Computed values

| Compound | Symmetry | System | Functional | Remark | Work function [eV] | observed |
|---|---|---|---|---|---|---|
| ordered Hf₀.₂₅Zr₀.₇₅ | P6₃/mmc, No. 194 | (0001) surface plane, 10.2 Å thick | PBE | - | 4.2 | - |
| CoPtNi | - | (001) film, about 13 Å thick ({0001} on the underlying hexagonal axes), with Au for the outermost Pt | PBEsol | - | 4.9 | - |
| NiGaS₂BrCl | - | 2D sheet | PBEsol | doubtful | 5.5 | - |
| FeB-type TiSi | Pnma, No. 62 | (0 1 0) surface plane, 3.6 Å thick | PBEsol | - | 4.3 | - |
| ZrAgGe | I4/mmm | (001) surface, 21.5 Å film | PBE | - | 3.5 | - |
| Hf₂CSi | Pmn2₁, No. 31 | (1 0 0) surface plane, 8.0 Å thick | PBEsol | - | 4.0 | - |
| yttrium copper arsenide (YCuAs₂) | P4/nmm, No. 129 | (1 0 0) surface plane, 7.7 Å thick | PBEsol | - | 4.0 | - |
| platinum palladium silicide (PtPdSi) | C2/m, No. 12 | (0 1 0) surface plane, 3.9 Å thick | PBE | - | 5.1 | - |
| intermetallic OsRuAl₄ | C2/m, No. 12 | (1 0 0) surface plane, 8.4 Å thick | MS2 | - | 3.1 | - |
| intermetallic TiCu | P-6m2, No. 187 | (11-20) surface plane, 6.8 Å thick | PBE | - | 3.6 | - |
| KCoMnAs2 | I-4m2 | (100) surface, 7.6 Å film | r2SCAN | doubtful | 3.8 | - |
| FeSi-type OsSi | P213 | (001) surface, 4.8 Å film | PW91 | - | 5.0 | - |
| LiGeSi | R3m | (11-20) surface, 11.6 Å film | PBEsol+D3(BJ)+SOC | - | 4.3 | - |
| ordered AlTe₀.₅Se₀.₅ | - | bismuth at the tellurium position in a sheet, 1-in-9 replacement | PBEsol | doubtful | 4.9 | - |
| ordered Zr₀.₅Ti₀.₅Te₂ | P2/m, No. 10 | 2D sheet, 2 layers thick | LDA | - | 5.1 | - |
| MnP-type RhGe | - | (1 0 0) surface plane, 5.7 Å thick | PBEsol | - | 4.8 | - |
| Hf₃S₅Se | - | arsenic at the sulfur position (site 1 of 2) in a sheet, 20% As-doped | PBE | doubtful | 6.2 | - |
| intermetallic TaTiAl₈ | P2/m, No. 10 | (1 1 0) surface plane, 10.2 Å thick | r2SCAN | - | 4.2 | - |
| 1T-TiTe₂ | P-3m1, No. 164 | 2D sheet, 1L | LDA | - | 5.1 | TiTe2 (1T-CdI2 type, P-3m1): work function 5.5 eV ((001) face, very-low-energy electron diffraction) |
| Na | Pm-3n, No. 223 | (0 0 1) surface plane, 7.5 Å thick | PW91 | - | 2.6 | Na (Im-3m): work function 2.75 eV |
| tantalum sulfide (TaS₂) | R-3m, No. 166 | 2D sheet, 1L | WC | - | 5.1 | TaS2 (P63/mmc): work function 5.6 eV |
| copper oxide (CuO) | P4₂/mmc, No. 131 | (1 0 1) surface plane, 5.1 Å thick | PBEsol | - | 5.6 | CuO (C2/c): work function 5.34 eV (photoemission) |
| FeF2 | P42/mnm | (001) surface, 7.1 Å film | PBE | not the ground state | 3.3 | - |
| AlBNSb | R3m | (11-20) surface, 10.2 Å film | PBEsol | - | 4.2 | - |
| NiSi2 | Fm-3m | (111) surface, 18.7 Å film | PBEsol | - | 4.6 | NiSi2 (Fm-3m): work function 5.03 eV |
| intermetallic Sc₂Pt | Pnma, No. 62 | (0 0 1) surface plane, 16.5 Å thick | PBE | - | 3.1 | - |
| face-centered cubic Ru | - | (1 1 1) surface plane, 13.0 Å thick | PBE | - | 5.0 | Ru (hcp, P63/mmc): work function 4.71 eV (298 K) |
| MoAsI | R3m, No. 160 | 2D sheet, 2 layers thick | LDA | doubtful | 5.4 | - |
| TiNbCN | P4/mmm | (110) surface, 4.3 Å film | r2SCAN | - | 2.9 | - |
| intermetallic NbWMo | Fmm2, No. 42 | (0 1 0) surface plane, 9.0 Å thick | PBEsol | - | 4.7 | - |
| intermetallic CoZn | P6/mmm, No. 191 | (10-10) surface plane, 15.5 Å thick | revPBE | - | 4.1 | - |
| NbSSe | R3m | sheet, 3 layers | vdW-DF-cx | doubtful | 6.0 | - |